DFT results

Calculations on hexagonal calcium cobalt phosphide Ca$_{2}$Co$_{12}$P$_{7}$ (space group P$\bar{6}$) with DFT-r2SCAN yield a cell volume per atom of 12 Å3/atom. As measured, it has a volume of 12.17 Å³/atom (diffraction).

With DFT-r2SCAN, we obtain for triclinic lithium tungsten oxide Li$_{2}$W$_{2}$O$_{7}$ (space group P$\bar{1}$) a cell volume per atom of 12 Å3/atom. Measurements on it find a volume of 12.26 Å³/atom (diffraction).

Calculations on rhombohedral Ho$_{2}$Sc intermetallic (space group R$\bar{3}$m) with DFT-r2SCAN yield a cell volume per atom of 29 Å3/atom.

With DFT-r2SCAN, we obtain for C16 Zr2Ni (space group I4/mcm) a cell volume per atom of 18 Å3/atom. In experiments on it, the volume is 18.32 Å³/atom (diffraction).

Calculations on monoclinic lutetium molybdenum oxide Lu$_{2}$MoO$_{6}$ (space group C2/c) with DFT-r2SCAN yield a cell volume per atom of 12 Å3/atom.

With DFT-r2SCAN, we obtain for MgNi2Sb (space group Fm-3m) a cell volume per atom of 14 Å3/atom. Measurements on MgNi2Sb (Fm-3m) find a volume of 13.84 Å³/atom (diffraction).

With r2SCAN+rVV10, we obtain for tetragonal BSc$_{5}$Se$_{4}$ (space group I4/m) a cell volume per atom of 19 Å3/atom.

Calculations on PuNi3-type Fe$_{3}$Th (space group R$\bar{3}$m) with DFT-r2SCAN yield a cell volume per atom of 16 Å3/atom. In the lab, it shows a volume of 16.27 Å³/atom (diffraction).

With HSE06+D3, we obtain for rhombohedral sodium indium oxide NaInO$_{2}$ (space group R$\bar{3}$m) a cell volume per atom of 12 Å3/atom.

With DFT-r2SCAN, we obtain for hexagonal GdRuSn intermetallic (space group P$\bar{6}$2m) a cell volume per atom of 21 Å3/atom.

With PBE0, we obtain for beta-Al$_{2}$O$_{5}$Ti (space group Cmcm) a cell volume per atom of 10 Å3/atom.

Calculations on monoclinic Tb$_{3}$Ga$_{8}$ intermetallic (space group C2/m) with DFT-r2SCAN yield a cell volume per atom of 20 Å3/atom.

Calculations on orthorhombic Nd$_{3}$Ag$_{4}$Sn$_{4}$ intermetallic (space group Immm) with DFT-r2SCAN yield a cell volume per atom of 24 Å3/atom.

Calculations on rhombohedral cerium thorium oxide CeTh$_{3}$O$_{8}$ (space group R$\bar{3}$m) with DFT-r2SCAN yield a cell volume per atom of 14 Å3/atom.

With r2SCAN+rVV10, we obtain for trigonal CaMg$_{2}$Bi$_{2}$ intermetallic (space group P$\bar{3}$m1) a cell volume per atom of 30 Å3/atom. When it is measured, the volume is 29.57 Å³/atom (173 K, diffraction).

Calculations on Cu12Al3Si (space group P4/mmm) with DFT-r2SCAN yield a cell volume per atom of 12 Å3/atom.

Calculations on rhombohedral potassium zirconium selenide KZr$_{4}$Se$_{8}$ (space group R$\bar{3}$m) with DFT-r2SCAN yield a cell volume per atom of 31 Å3/atom.

With DFT-r2SCAN, we obtain for tetragonal Y$_{2}$Cu$_{2}$Sn intermetallic (space group P4/mbm) a cell volume per atom of 21 Å3/atom.

Calculations on trigonal bismuth indium telluride BiInTe (space group P$\bar{3}$m1) with r2SCAN+rVV10 yield a cell volume per atom of 36 Å3/atom.

Calculations on triclinic bismuth iron gallium oxide Bi$_{2}$FeGaO$_{6}$ (space group P1) with r2SCAN+U yield a cell volume per atom of 13 Å3/atom.

Calculations on wolframite-type InNbO$_{4}$ with r2SCANh yield a cell volume per atom of 12 Å3/atom. As measured, it has a volume of 11.96 Å³/atom (diffraction).

Calculations on tetragonal cesium iridium oxide Cs$_{4}$IrO$_{5}$ (space group I4) with DFT-r2SCAN yield a cell volume per atom of 23 Å3/atom.

With r2SCAN+rVV10, we obtain for pseudobrookite-type O$_{5}$Sc$_{2}$Ti a cell volume per atom of 12 Å3/atom.

Calculations on orthorhombic TaNb intermetallic (space group Cmmm) with DFT-r2SCAN yield a cell volume per atom of 18 Å3/atom.